Mn3InN (Pm-3m)
functional: DFT-PBE
total magnetic moment per atom: 0.70 Bohr magnetons per atom
lab value: saturation moment per atom 0.618 μB (perovskite, ferromagnetic, per Mn atom)

Zr10V3Si (P6_3/mmc)
functional: DFT-PBE
total magnetic moment per atom: 0.00 Bohr magnetons per atom

tetragonal perovskite PbVO3
functional: rev-vdW-DF2
total magnetic moment per atom: 0.00 Bohr magnetons per atom

BaSrRu2O6 (Imm2)
functional: DFT-PBEsol
total magnetic moment per atom: 0.34 Bohr magnetons per atom

L10 NiFe (P4/mmm)
functional: revPBE
total magnetic moment per atom: 1.64 Bohr magnetons per atom
lab value: Fe0.5Ni0.5 (alloy, Fm-3m): saturation moment per atom 1.65 μB (magnetisation)

CoPt3Cu3 (Imm2)
functional: DFT-PBEsol
total magnetic moment per atom: 0.30 Bohr magnetons per atom

rutile NiF2 (P42/mnm), -2.4% biaxial strain in the (001) plane
functional: PBE+U
total magnetic moment per atom: 0.00 Bohr magnetons per atom

cubic chromium nitride
functional: DFT (LDA)
remark: not the ground state
total magnetic moment per atom: 0.91 Bohr magnetons per atom

Fe2Co3Au3 (Pmmm), at p = 8 GPa
functional: PW91
total magnetic moment per atom: 1.37 Bohr magnetons per atom

VReS4 (P-6m2), on the lattice of WReS4
functional: PBE+D3(BJ)
total magnetic moment per atom: 0.10 Bohr magnetons per atom

corundum vanadium(III) oxide (R-3c), strained +3% in shear between [0001] and [1-100]
functional: DFT-PBEsol
total magnetic moment per atom: 0.44 Bohr magnetons per atom

RbInCu2O4 (Amm2), using the KInCu2O4 cell parameters
functional: DFT-PBEsol
total magnetic moment per atom: 0.07 Bohr magnetons per atom